Calculated properties

Stillinger-Weber (force field) predicts that wurtzite ZnS (P63mc) (-1.2% uniaxial strain along [11-20]) has a volume of 19.7 Å³/atom. Experimentally, unstrained ZnS (P63mc) has a volume of 19.81 Å³/atom (diffraction).
PBEsol gives ilmenite sodium metabismuthate a mean electron effective mass of 0.35 m_e.